First-principles data

[BLYP] Hf₂CaSrO₆ in I4̄2m (remark: doubtful: it includes the strain energy of another functional's geometry): energy of formation = -3.54 eV/atom
[PET-OMAD-S (machine-learned potential)] ordered In₀.₈Ga₀.₂Bi in I4̄m2: energy of formation = 0.06 eV/atom
[DFT (PBEsol)] Ga₃PSb₂ in I4̄m2: density = 5.247 g/cm³, mean distance to the nearest neighbour = 2.523 Å, lattice constant a = 4.164 Å, lattice constant c = 17.65 Å, mean distance from the Ga site to its 4 nearest neighbours = 2.552 Å
[DFT (PBEsol)] VZrTe₈ in P422: net moment = 0.07 μB/atom
[DFT (PBE)] Co2CuAl2 in R-3m: density of states within about 0.2 eV of the Fermi level = 1.093 states/eV per atom, spin polarisation near the Fermi level = -57.84 %, largest spin moment on one atom = 1.321 μB
[WC] lanthanum niobate in P2/c: theoretical band gap = 3.23 eV; vs lab value: LaNbO4 (C2/c): optical gap 4.35 eV (from a fit that allows for excitons, at an unstated temperature, by diffuse reflectance, on a powder)
[GFN1-xTB (tight binding)] fcc palladium: bulk modulus = 150 GPa; vs lab value: bulk modulus 180.8 GPa (fcc)
[AM05] lithium tantalate in P4/mbm: volume = 11.3 Å³/atom; vs lab value: LiTaO3 (R3c): volume 10.56 Å³/atom (diffraction)
[MACE-MPA-0 (machine-learned potential)] MoVN₂ in P6̄m2: volume = 9.5 Å³/atom
[PET-OMAD-S (machine-learned potential)] RbSrBr2I in P4/mmm: bulk modulus = 16 GPa
[HSE06@PBE] Ga₈Te₃Se₃S₂ in Cm, +3% [010] uniaxial strain: theoretical band gap = 1.01 eV
[DFT (PBE)] tantalum arsenide in I4₁md, biaxially strained by +1.6% in the (001) plane: lowest optical phonon at the zone centre (negative if imaginary) = 117.7 cm⁻¹
[DFT (r2SCAN)] ordered GeSe₀.₅Te₀.₅ in R3̄m (remark: doubtful: the gap is so narrow that the bands may be crossed or inverted): theoretical band gap = 0.13 eV
[PET-OMat-S (machine-learned potential)] MgMnTe2 in P-4m2: energy of formation = -0.50 eV/atom
[MACE-MPA-0 (machine-learned potential)] ScInTe₃ in Cc (remark: doubtful: it relaxed to a cell whose proportions differ from the given one's by over 8%): bulk modulus = 15 GPa
[SevenNet-l3i5 (machine-learned potential)] TiV2NbO8 in Pmmm: lowest optical phonon at the zone centre (negative if imaginary) = -142.0 cm⁻¹
[PBE+D3(BJ)] VWS₄ in R3m, in the unit cell of WMoS₄: net moment = 0.13 μB/atom
[PET-MAD-S 1.6 (machine-learned potential)] Al4PAs2Sb in R3m: volume = 23.8 Å³/atom
[Stillinger-Weber (force field)] mercury telluride in P6₄22 (remark: without LO-TO splitting): top optical phonon = 156 cm-1; vs lab value: HgTe (zinc blende, F-43m): highest zone-centre phonon 116 cm⁻¹ (film, 1.5 K, resonant Raman scattering)
[DFT (r2SCAN)] AlBN₂ in R3m, biaxially strained by +1% in the (0001) plane: volume = 8.3 Å³/atom
[DFT (PBEsol)] HfSi4C5 in I-4: bulk modulus = 203 GPa
[hybrid DFT (HSE06)] molybdenum disulfide, 2D sheet: ionization energy = 6.37 eV
[DFT (PBE)] LiGa₃ in Pm3̄m: volume = 17.0 Å³/atom
[DFT (r2SCAN)] Sn₃In₂Ag₂Au₃ in Pm, at a pressure of 3 GPa: volume = 21.8 Å³/atom
[DFT (r2SCAN)] TiHfPb₂O₆ in P4mm: volume = 13.4 Å³/atom
[DFT (PBEsol)] NbZrTi2Si4 in Pm: density of states within about 0.2 eV of the Fermi level = 0.452 states/eV per atom
[DFT (PBE)] Mo₂SSe₂Te in P3m1, P3m1 ordering, 31% unlike pairs: theoretical band gap = 0.31 eV
[DFT (PBEsol)] WZrO₅ in I4mm: volume = 19.5 Å³/atom
[PBE0@PBE] ordered Bi₂Te₁.₅Se₁.₅, 2D sheet: electron affinity = 4.36 eV
[DFT (PBE)] wurtzite beryllium selenide: shear modulus (Hill average) = 52.54 GPa, Young's modulus (Hill average) = 127.8 GPa, elastic constant C11 = 150.5 GPa, elastic constant C12 = 43.34 GPa, elastic constant C13 = 28.45 GPa
[MACE-MPA-0 (machine-learned potential)] Ga₂NbSc in Pmmm: bulk modulus = 114 GPa
[PET-OMat-S (machine-learned potential)] CuCoTi₂ in P4/mmm: shear modulus (Hill average) = 27.23 GPa, Young's modulus (Hill average) = 76.75 GPa, elastic constant C11 = 158.8 GPa, elastic constant C12 = 132.2 GPa, elastic constant C13 = 131.2 GPa, elastic constant C33 = 165.1 GPa